Computed values

[DFT (PBEsol)] PdS (P63/mmc), +2% biaxial strain in the (0001) plane, other dimensions held: average nearest-neighbor distance = 2.541 Å, min. Pd–1NN distance = 2.541 Å, longest Pd–X distance (X = first-shell neighbor) = 2.824 Å
[HSE06 hybrid DFT] In5SiS4 (I4/m) (remark: doubtful: this method may have relaxed the cell to another structure than the given one): N(E) within ~0.2 eV of EF = 0.176 states/eV per atom
[BLYP] Mn2B2Ga (Cmmm): N(E) within ~0.2 eV of EF = 0.597 states/eV per atom, spin polarisation in the vicinity of the Fermi level = 29.02 %, maximum site-projected spin moment = 0.362 μ_B
[HSE06+D3(BJ)] HfSe3 (P21/m): calculated Eg^dir = 1.362 eV
[HSE06 hybrid DFT] LiCrS2 (P-3m1) (remark: not the ground state): maximum site-projected spin moment = 3.006 μ_B; vs measured: ordered moment = 2.26 μB (powder, for Cr, neutron diffraction)
[r2SCAN meta-GGA] Hf2Ge (I4/mcm), +3% uniaxial strain along [110], other dimensions held: average nearest-neighbor distance = 2.787 Å, min. Ge–1NN distance = 2.647 Å, longest Ge–X distance (X = first-shell neighbor) = 2.877 Å
[rev-vdW-DF2] NdS3 (Cmcm): N(E) within ~0.2 eV of EF = 0.669 states/eV per atom, spin polarisation in the vicinity of the Fermi level = 73.51 %, maximum site-projected spin moment = 2.807 μ_B
[revTPSS] HfSnPt2Se8 (P2/m), +1.5% biaxial strain in the (001) plane: calculated electronic band gap = 0.16 eV
[r2SCAN meta-GGA] wurtz-stannite AgCd2GaS4, -1.5% biaxial strain in the (001) plane: longest S–X distance (X = first-shell neighbor) = 2.559 Å, perpendicular strain ε⊥ along the (001) normal = 1.343 %
[DFT (PBEsol)] NaBrI6 (R-3m) (remark: without LO-TO splitting): top zone-centre optical mode = 196 cm⁻¹
[r2SCAN meta-GGA] gamma-TiAl (P4/mmm), -1% uniaxial strain along [001]: avg. transverse strain εT = 0.294 %
[DFT-LDA] CaRhAs (P42/mmc) (remark: doubtful: it includes the strain energy of another functional's geometry): ΔEf = -0.22 eV per atom
[AM05] TiW3C2N2 (P3m1): N(E) within ~0.2 eV of EF = 0.450 states/eV per atom, maximum site-projected spin moment = 0.000 μ_B
[r2SCAN meta-GGA] Pt2Cu3 (I4/mmm): mean atomic volume = 13.1 Å³/atom
[BEEF-vdW] Hf2ZrVSe8 (C2/m): N(E) within ~0.4 eV of EF = 0.375 states/eV per atom, spin polarisation in the vicinity of the Fermi level = 69.17 %, maximum site-projected spin moment = 1.319 μ_B
[MACE-MPA-0 (machine-learned potential)] DyPdAl2 (Cmcm): K0 = 90 GPa